Calculated properties

Compound & Symmetry & Functional & Atomic volume [Å³/atom] & experiment \\
\hline
Ga5 Mn2 Ti1 & I4/mmm & DFT-r2SCAN & 14.6 & - \\
Cl1 O3 Tb1 Ti1 & C2/m & DFT-r2SCAN & 15.0 & - \\
Al1 Ga2 In1 O6 & Pna2$_{1}$ & DFT-r2SCAN & 10.7 & - \\
As2 Cs2 Se9 Sn1 & P2$_{1}$ & r2SCAN+rVV10 & 31.0 & volume 31.02 Å³/atom (296 K, diffraction) \\
VCoPt2 & P4/mmm & DFT-r2SCAN & 13.8 & - \\
1T-TaTe$_{2}$ & P$\bar{3}$m1 & r2SCAN+rVV10 & 27.5 & TaTe2 (C2/m): volume 26.32 Å³/atom (diffraction) \\
Cr2 Cu5 O10 & P$\bar{1}$ & r2SCAN+U+rVV10 & 11.6 & - \\
Li1 Na1 O1 & P4/nmm & DFT-r2SCAN & 9.9 & - \\